FeLa₃Ge (P4mm); DFT-r2SCAN; density of states within about 0.2 eV of the Fermi energy: 0.469 states/eV per atom
BaAsF (Cmcm), +1% biaxial strain in the (001) plane; SG4; mean atomic volume: 23.5 Å^3/atom
ordered Cs₁.₂₅K₀.₇₅S₀.₅Se₀.₅ (Cm), -1.2% uniaxial strain along [100]; DFT-PBEsol (remark: without LO-TO splitting); maximum zone-center phonon frequency (no LO-TO splitting): 173 cm^-1
AlIn₃NP₃ (Cm); DFT-PBEsol; mean atomic volume: 21.0 Å^3/atom
SrScInSnO6 (R3); r²SCAN+D3(BJ)-ATM; lowest zone-centre optic mode frequency (negative when imaginary): 123.0 cm^-1; average high-frequency dielectric constant: 4.039; direction-averaged n(0): 2.010; birefringence n_∥ − n_⊥ relative to the optic axis: -0.068
Cu₃Y₂Si (R-3m); DFT (LDA); mean atomic volume: 15.8 Å^3/atom
BiPbLi (P4/nmm); DFT-PBEsol; shear modulus (VRH average): 17.88 GPa; isotropic Young's modulus in the Voigt–Reuss–Hill (VRH) scheme: 46.54 GPa; single-crystal elastic constant C11: 65.05 GPa; single-crystal elastic constant C12: 34.07 GPa; single-crystal elastic constant C13: 24.09 GPa; single-crystal elastic constant C33: 58.61 GPa
K2NiF4-type rubidium tetrafluorozincate; PBE0; mean atomic volume: 17.1 Å^3/atom
AgBiSnS4 (Imma); PET-OMAD-S (machine-learned potential); E_form: -0.34 eV per atom
Hg₃Cd₂BeTe₆ (P3m1); PET-MAD-S 1.6+D3(BJ) (machine-learned potential); lowest zone-centre optic mode frequency (negative when imaginary): 11.33 cm^-1; directionally averaged lattice thermal conductivity κ_L at 300 K: 0.905 W/(m K); κ_ph(300 K) perpendicular to the c axis: 0.926 W/(m K); c-axis phonon thermal conductivity κ_ph at T = 300 K: 0.862 W/(m K); isotopically pure lattice thermal conductivity κ_pure at 300 K, averaged over x, y and z: 0.909 W/(m K)
Al₂Ni (Fm-3m); DFT-r2SCAN (remark: doubtful); density of states within about 0.4 eV of the Fermi energy: 0.369 states/eV per atom
Sc2NS (R-3m); DFT-HSE06; mean atomic volume: 14.2 Å^3/atom
GaTi₂Hf (P4/mmm); DFT-PBEsol; density ρ: 8.473 g/cm3; mean distance to the closest neighbouring atom: 2.874 Å; a: 4.065 Å; c: 4.079 Å; mean bond length between the Ga site and its 12 nearest neighbours: 2.878 Å
GaNi₂Co (P4/mmm), -3% uniaxial strain along [001]; MACE-MPA-0 (machine-learned potential) (remark: without LO-TO splitting); maximum zone-center phonon frequency (no LO-TO splitting): 249 cm^-1
magnesium boronitride (Mg₃BN₃) (P4/mmm), +1.5% biaxial strain in the (001) plane; PET-OMat-S (machine-learned potential); mean atomic volume: 11.2 Å^3/atom; vs lab value: unstrained Mg3BN3 (P63/mmc): volume 12.46 Å³/atom (diffraction)
In3Al2As2P3 (Imm2); PET-OMAD-S+D3(BJ) (machine-learned potential); mean atomic volume: 23.6 Å^3/atom